Calculated properties

With vdW-DF2, we obtain for B4C (space group Cm) a length of lattice vector a of 8.813 Å, a cell parameter along the b axis of 5.645 Å, a c-axis length of 5.098 Å and a lattice angle β of 118.94 deg.

Calculations on Nd3Ga3Ge2O10S3 (space group P-62c, hexagonal) with HSE06+D3 yield a length of lattice vector a of 9.968 Å and a c-axis length of 7.291 Å. When Nd3Ga3Ge2O10S3 (P-62c) is measured, a = 10.016, c = 7.337 Å (hexagonal, single crystal).

Calculations on CrB-type YSi (space group Cmcm) with r²SCAN+D3 yield a length of lattice vector a of 4.265 Å, a cell parameter along the b axis of 10.507 Å and a c-axis length of 3.821 Å. Experimentally, it has a = 4.251, b = 10.526, c = 3.826 Å (on the paper's own axes).

Calculations on Zr3Al (space group Pm-3m, cubic) with r²SCAN+D4 yield a length of lattice vector a of 4.369 Å. Experimentally, it has a = 4.372 Å (Cu3Au type).

With r²SCAN0, we obtain for YAG (Y3Al5O12) (space group Ia-3d, cubic) a length of lattice vector a of 11.945 Å. As measured, it has a = 12.02 Å (garnet).

With vdW-DF-cx, we obtain for chalcopyrite AgGaTe2 a length of lattice vector a of 6.320 Å and a c-axis length of 12.101 Å. Experimentally, it has a = 6.283, c = 11.94 Å (chalcopyrite).

Calculations on LaAu2Ge2 (space group I4/mmm) with HSE06 yield a length of lattice vector a of 4.483 Å and a c-axis length of 10.413 Å. As measured, LaAu2Ge2 (I4/mmm) has a = 4.422, c = 10.45 Å (ThCr2Si2-type tetragonal, 300 K, powder XRD).

Calculations on Pd2MnSn (space group Fm-3m, cubic) with revPBE yield a length of lattice vector a of 6.470 Å. As measured, Pd2MnSn (Fm-3m) has a = 6.38 Å (L21, 298 K).